Simulation summary

When an ultrathin sheet of ordered PbS₀.₅Se₀.₅ is calculated with LDA (remark: doubtful), the ionisation energy is 4.45 eV.

We ran BEEF-vdW on Au₂CdGeSe₄ (Amm2) and found that its average DOS within approximately ±0.2 eV of the Fermi level is 0.520 states/eV per atom.

We ran HSE06 on Ba₄Mg₄AsP₃O₂ (Amm2) (biaxial ε∥ = -4.5%, (010) plane) (remark: doubtful: two programs disagree under PBEsol) and found that its energy difference ΔE with respect to the unstrained lattice is 42.65 meV atom⁻¹.

When MgRh₄ZnGa₂ (P4/mmm) (P4/mmm ordering, 100% unlike pairs) is calculated with PBEsol, the average volume per atom is 13.5 Å³ per atom.

We ran r²SCAN on Pt₂NiCuAl₆ (P3m1) (at the lattice parameters of Pt₂NiAgAl₆) and found that its mean NN distance is 2.502 Å and its average distance from the Cu site to its 11 nearest neighbors is 2.651 Å.

When Sc₃PtAu₂ (P4/mmm) is calculated with HSE06, the average DOS within approximately ±0.2 eV of the Fermi level is 0.434 states/eV per atom.

When β-AgBiSe₂ is calculated with r²SCAN, the computed Eg (direct) is 1.182 eV.

We ran PBEsol on Na₂MgH₄ (I4/mmm) and found that its calculated density is 1.436 g cm⁻³, its mean NN distance is 2.017 Å, its length of lattice vector a is 3.779 Å, its length of lattice vector c is 12.04 Å and its average distance from the Na site to its 9 nearest neighbors is 2.597 Å.

When Hf₃Ga₂ (P4/mbm) is calculated with r²SCAN, the calculated density is 11.73 g cm⁻³, the mean NN distance is 2.682 Å, the length of lattice vector a is 7.226 Å, the length of lattice vector c is 3.660 Å and the average distance from the Ga site to the atoms in its nearest-neighbour shell is 2.529 Å.

When Sr₂MnN₂O₈ (C2/m) is calculated with r²SCAN (remark: doubtful: two programs disagree under PBEsol), the total magnetic moment per atom is 0.38 μB per atom.

We ran r2SCAN+D4 on C20H16Br4InS8Se8 (P-1) (at 1 GPa) and found that its average DOS within approximately ±0.4 eV of the Fermi level is 0.065 states/eV per atom.

When C (C2/m) (uniaxial strain ∥ [100]: -0.5%) is calculated with r²SCAN, the effective mass of electrons is 0.42 m_0. Measurements on unstrained C (diamond, Fd-3m) find an electron mass of 0.386 m_e (single crystal, conductivity, time-resolved cyclotron resonance).

When YSiNO₂ (Imma) is calculated with PBEsol, the harmonic average of the effective mass of holes over crystal directions is 0.587 m_0.

When MgGeO₃ (P2₁/m) (under 1 GPa pressure) is calculated with DD-RSH-CAM, the computed bandgap is 7.42 eV. As measured, MgGeO3 (Pbca) at ambient pressure has an optical gap of 5.68 eV (polycrystal, 295 K, diffuse reflectance).

When Sr₂CdO₃ (I4/mmm) is calculated with PBEsol, the enthalpy of formation is -2.23 eV/atom.

When ordered NiGe₀.₅Si₀.₅ (P2₁/m) (biaxial ε∥ = -2%, (001) plane) is calculated with PBEsol, the average DOS within approximately ±0.2 eV of the Fermi level is 0.301 states/eV per atom, the energy difference ΔE with respect to the unstrained lattice is 9.465 meV atom⁻¹ and the direction-averaged in-plane stress σip (positive for tension) is -5.991 GPa.

We ran PBEsol on Ce₂CoNiN (P4/mmm) and found that its enthalpy of formation is -0.57 eV/atom.

We ran LAK on O3-NaCoO2 (R-3m) and found that its computed Eg (direct) is 2.291 eV.

When antiperovskite Ca3SnO (Pm-3m) is calculated with LDA, the average volume per atom is 20.9 Å³ per atom. Experiment gives Ca3SnO (Pm-3m) a volume of 22.59 Å³/atom (diffraction).

We ran r²SCAN on Ca₇Sb₃O₂ (I4/mmm) (at the lattice parameters of Ca₇Bi₃O₂) and found that its B0 is 44 GPa.

When MoCo₃SiGe₃ (P1) is calculated with PET-OMat-S (machine-learned potential), the average volume per atom is 13.2 Å³ per atom.

When C10H16N4O4 (P21/c) (at 1 GPa) is calculated with PET-OMat-S+D3(BJ) (machine-learned potential), the average volume per atom is 8.8 Å³ per atom. As measured, C10H16N4O4 (P21/c) at ambient pressure has a volume of 9.47 Å³/atom (100 K, diffraction).

We ran SevenNet-l3i5 (machine-learned potential) on ZnTe (P6422) (at 8 GPa) and found that its average volume per atom is 23.6 Å³ per atom. When ZnTe (F-43m) at ambient pressure is measured, the volume is 28.08 Å³/atom (diffraction).

We ran r²SCAN on Hf3TiRh4Si4 (Pm) and found that its enthalpy of formation is -1.09 eV/atom.

We ran r2SCAN+rVV10 on RhCu₇ (Fm3̄m) (under biaxial strain of +2% in the (001) plane, other dimensions fixed) and found that its average DOS within approximately ±0.2 eV of the Fermi level is 0.443 states/eV per atom, its energy difference ΔE with respect to the unstrained lattice is 10.51 meV atom⁻¹ and its direction-averaged in-plane stress σip (positive for tension) is 6.856 GPa.

When EuZnGa₂ (Cmcm) is calculated with MACE-MPA-0 (machine-learned potential), the enthalpy of formation is -0.43 eV/atom.

When TiSiO₄ (I4̄m2) is calculated with AM05 (remark: doubtful), the harmonic average of the effective mass of holes over crystal directions is 4.183 m_0.

When AlSiSbN₄ (R3) is calculated with HSE06, the computed bandgap is 3.06 eV.

We ran r2SCAN+D3(BJ) on C₂₄H₁₄N₂O₂Se₂ (P2₁/c) and found that its average volume per atom is 10.3 Å³ per atom.

We ran PBEsol on NbCo₂Ag (Fm3̄m) (remark: doubtful: two programs disagree under PBEsol) and found that its imaginary refractive index (589 nm) is 3.388 and its imaginary refractive index (193 nm) is 1.803.

We ran HSE06 on ZnNi₅ (Cmmm) (remark: doubtful: it includes the strain energy of another functional's geometry) and found that its enthalpy of formation is -0.09 eV/atom.

We ran PBEsol on ordered Ge₀.₅Si₀.₅O₂ (P4̄2₁m) and found that its average volume per atom is 8.7 Å³ per atom.